Calculated properties

## Zn₂Ge₂PAs₃ (space group #1), [100] axis strained uniaxially by -2%
AM05 results
computed band gap: 0.00 eV

## SnHg₂STe₂ (space group #12), lattice parameters set to SnPb₂STe₂ values
hybrid DFT (HSE06) results
computed band gap: 0.00 eV

## C₈H₇ClO₂Ru (space group #2), under biaxial strain of +1% in the (001) plane
B1WC results
computed band gap: 3.95 eV

## MgRuGa (space group Amm2)
hybrid DFT (HSE06) results
computed band gap: 0.00 eV

## Y₂SiSe (space group #166)
optB86b-vdW results
computed band gap: 0.00 eV

## Ag₂CaSiSSe₃ (space group #8)
M06 results
computed band gap: 2.97 eV

## Hf₄ZrTi₃O₄ (space group #8), under biaxial strain of +1.6% in the (010) plane
hybrid DFT (HSE06) results
computed band gap: 0.00 eV

## Cs₂Rb₂KCuSb₂ (space group #166), under biaxial strain of -2% in the (101̄0) plane
DFT (r2SCAN) results
computed band gap: 1.27 eV

## Ti₂Nb₂MoNi (space group #99)
DFT-PBEsol results
computed band gap: 0.00 eV

## C₆H₁₈N₈O₆Te₂ (space group #2)
DD-PBE0 results
computed band gap: 4.32 eV

## CsNaTlBi (space group #160)
HSEsol results
computed band gap: 0.78 eV

## FrCs₃H₄O₄ (space group #8)
hybrid DFT (HSE06) results
computed band gap: 4.95 eV

## KYHfTiO₆ (space group #216)
GW (G0W0@HSE06) results
computed band gap: 4.31 eV

## ZnHg₄Se₂Te₃ (space group #119), under biaxial strain of +1% in the (001) plane
hybrid DFT (HSE06) results
computed band gap: 0.17 eV

## Sr₂CoB₂O₆ (space group #12)
hybrid DFT (HSE06) results
computed band gap: 4.56 eV
observed: band gap = 3.5 eV (powder, UV-vis diffuse reflectance)

## Fe₁₀CoPd (space group #12)
PBEsol+DMFT results
computed band gap: 0.00 eV

## MnFe₄Pt₃Ni₄ (space group #47)
hybrid DFT (HSE06) results
remark: doubtful: it relaxed to a cell whose proportions differ from the given one's by over 8%
computed band gap: 0.00 eV

## LiTaTe₂ (space group #194)
GW (G0W0@PBE) results
computed band gap: 0.82 eV

## NpSn3 (space group Pm-3m), +1.5% biaxial strain in the (001) plane
hybrid DFT (HSE06) results
computed band gap: 0.00 eV
observed: unstrained NpSn3 (Pm-3m): band gap = 0 eV (a metal, no gap)

## Sn₂PtS₃Se₃ (space group #156), [11̄00] axis strained uniaxially by +1%
TPSSh results
computed band gap: 0.83 eV

## Y₂FeCoGe₄ (space group #5), under biaxial strain of +1.5% in the (001) plane
DFT (r2SCAN) results
computed band gap: 0.00 eV

## Al₅SiS₄ (space group #87)
DFT (r2SCAN) results
computed band gap: 0.00 eV

## YCo (space group #194)
PBEsol+DMFT results
computed band gap: 0.00 eV

## MgSn₂Se₃ (space group #71)
M06-HF results
computed band gap: 4.12 eV

## BePbN₂ (space group #122), lattice parameters set to BeGeN₂ values
hybrid DFT (HSE06) results
computed band gap: 1.67 eV

## Cs₃In₃As₂ (space group #166), lattice parameters set to Cs₃In₃P₂ values
SCAN+rVV10 results
computed band gap: 0.00 eV

## MnTe₂ (space group #164)
DFT (r2SCAN) results
computed band gap: 0.00 eV

## SnMgSe2 (space group Pmmn)
hybrid DFT (HSE06) results
computed band gap: 1.33 eV

## SiGe (space group #187), under biaxial strain of -0.75% in the (101̄0) plane
GW (G0W0@r2SCAN) results
computed band gap: 0.96 eV
observed: Si0.5Ge0.5 (alloy, amorphous): optical gap = 1.45 eV (film, hydrogenated a-Si,Ge:H, about 50 at.% Ge, glow discharge, Tauc plot)

## C6H14N2 (space group P21/c), +2.25% biaxial strain in the (001) plane
DD-PBE0 results
computed band gap: 7.87 eV

## MgMnF₆ (space group #225), parallel spins
optPBE-vdW results
computed band gap: 2.15 eV

## Co₂Ga₃ (space group #164)
LDA (VWN) results
computed band gap: 0.00 eV